braggite (PdPt3S4) by r2SCAN+rVV10 → density ρ 9.94 g/cm³, energy above the convex hull of competing phases 12 meV atom⁻¹, cohesive energy 4.88 eV atom⁻¹
AgKO2 in Cmcm by r2SCAN → density ρ 3.97 g/cm³, energy above the convex hull of competing phases 6 meV atom⁻¹, cohesive energy 3.13 eV atom⁻¹
Cr2TiTe4 in C2/m by PBE → maximum local magnetic moment 3.21 Bohr magnetons, net magnetization 0.51 T, magnitude of the spin polarisation of the Fermi-level density of states 32 %, energy gain of the FM state over the most stable alternative spin configuration 27 meV per magnetic atom
NaEuMo2O8 in P-3m1, U: 5, valence: 3 by r2SCAN+U, with Eu³⁺ and U = 5 eV → r2SCAN+U energy of the highest occupied 4f state -2.9 eV, r2SCAN+U energy of the lowest unoccupied 4f state 2.6 eV
KO3Ta in R-3 by r2SCAN → ΔEf -2.9 eV atom⁻¹; vs expt.: KO3Ta (perovskite, Pm-3m): formation enthalpy -1408 kJ/mol, or -2.919 eV/atom (powder, calorimetry)
AgGaP2Se6 in P-31c by HSE06 → calculated Eg^dir 1.42 eV; vs expt.: AgGaP2Se6 (α, orthorhombic, Pbca): band gap 2.6 eV
GaInSe4Zn in I-4 by HSEsol → magnetization M 0.0 μB/atom
Ag2PdBr6 in Fddd by HSE06 → calculated Eg^dir 0.60 eV
KNa2O4V in I-42m by r2SCAN → density ρ 2.78 g/cm³, cohesive energy 4.74 eV atom⁻¹
KVN2 in I-42d by r2SCAN → density ρ 3.09 g/cm³, energy above the convex hull of competing phases -193 meV atom⁻¹, cohesive energy 4.71 eV atom⁻¹
BeIrNb in P-62m by r2SCAN → calculated bandgap energy 0.0 eV
Cl2CuLi4N in Immm by HSE06 → calculated bandgap energy 2.5 eV
KLiO4S in R3 by HSE06 → magnetization M 0.0 μB/atom
Cs2PdI2Cl4 in I4/mmm by HSEsol → magnetization M 0.0 μB/atom
ZrHgSnTe in P4/nmm by r2SCAN → elastic shear modulus 28 GPa, Young's modulus 70 GPa
Al9Ru2Sr in P6/mmm by r2SCAN → average volume per atom 19 Å3/atom
Tl2SnS3 in P21/m by r2SCAN → average volume per atom 26 Å3/atom; vs expt.: Tl2SnS3 (C2/m): volume 27.15 Å³/atom (diffraction)
alpha-O2Te in P41212 by r2SCAN → electronic dielectric permittivity εel (r2SCAN meta-GGA) 5.01; vs expt.: electronic permittivity 5.38 (alpha, tetragonal paratellurite, single crystal, along c, 300 K, FT-IR reflectance)
CeS2Sc in R-3m by PBE → maximum local magnetic moment 0.76 Bohr magnetons, net magnetization 0.00 T, magnitude of the spin polarisation of the Fermi-level density of states 0.0 %, energy gain of the FM state over the most stable alternative spin configuration -2 meV per magnetic atom
Al4Be3O9 in Cm by HSE06 → calculated bandgap energy 8.3 eV
beta-LiPb by r2SCAN → density ρ 8.01 g/cm³, cohesive energy 2.52 eV atom⁻¹, total density of states (TDOS) at EF 0.32 per eV per atom
Cl6Cr5O9 in Pm by r2SCAN+rVV10 → density ρ 2.54 g/cm³, energy above the convex hull of competing phases 95 meV atom⁻¹, cohesive energy 4.24 eV atom⁻¹
B6NbTi2 in P6/mmm, spin polarization neglected by r2SCAN → density ρ 5.35 g/cm³, cohesive energy 6.89 eV atom⁻¹, total density of states (TDOS) at EF 0.23 per eV per atom
F6K2NiZn in P4/mmm by r2SCAN+U → density ρ 4.02 g/cm³, energy above the convex hull of competing phases 2 meV atom⁻¹